{"compound": "Ga4PBi2Sb", "space_group": "I-42m", "system": "+1.5% uniaxial strain along [001]", "method": "DFT (PBE)", "total energy per atom referenced to zero strain [meV atom⁻¹]": 1.042, "uniaxial stress σ (positive in tension) [GPa]": 0.783}
{"compound": "tungsten sulfoselenide (WSeS)", "system": "two-dimensional structure, uniaxially strained by +2.25% along a shortest lattice vector, transverse dimensions unchanged", "method": "DFT (PBE)", "harmonic mean of the directional hole effective masses [m_0]": 0.594, "total energy per atom referenced to zero strain [meV atom⁻¹]": 5.868, "2D uniaxial stress σ (positive in tension) [N/m]": 2.748}
{"compound": "AlGa3N4", "space_group": "P3m1", "system": "-2.25% uniaxial strain along [11-20]", "method": "AM05", "electron band mass [m_0]": 0.20}
{"compound": "ferroelectric sodium nitrite", "method": "MACE-MPA-0 (machine-learned potential)", "V/N [Å^3/atom]": 14.0, "expt.": "volume 13.83 Å³/atom (diffraction)"}
{"compound": "NaAg2", "space_group": "Fd-3m", "system": "at 2.5 GPa", "method": "DFT (PBE)", "DOS within ~0.2 eV of E_F [states/eV per atom]": 0.279}
{"compound": "tetragonal TiNb3CN3", "space_group": "P4/mmm", "system": "biaxial ε_∥ = -2%, (001) plane", "method": "PET-OMat-S (machine-learned potential)", "V/N [Å^3/atom]": 10.5}
{"compound": "cubic RbO4Cl", "space_group": "F-43m", "method": "DFT (LDA)", "electron band mass [m_0]": 0.57}
{"compound": "rhombohedral KIF2", "space_group": "R-3m", "method": "PBE+D3(BJ)", "harmonic mean of the directional hole effective masses [m_0]": 2.325}
{"compound": "SrAl2HfO6", "space_group": "R32", "system": "at 8 GPa", "method": "DFT (r2SCAN)", "electron band mass [m_0]": 0.80}
{"compound": "cubic SnSe2O6", "space_group": "Pa-3", "system": "+1.5% uniaxial deformation along [001]", "method": "DFT (r2SCAN)", "V/N [Å^3/atom]": 15.6}
{"compound": "rock-salt vanadium carbide", "space_group": "Fm-3m", "method": "DFT (PBEsol)", "stiffness matrix element C44 [GPa]": 191.8, "ν (Hill average)": 0.220, "polycrystalline longitudinal sound velocity [km s⁻¹]": 10.23, "polycrystalline transverse sound velocity [km s⁻¹]": 6.128, "Debye temperature from elastic constants [K]": 977.1, "expt.": "Poisson's ratio 0.22 (298 K)"}
{"compound": "Al6Se5S", "system": "two-dimensional structure, biaxial in-plane strain ε = +0.5%", "method": "LAK", "CBM depth below vacuum [eV]": 3.59}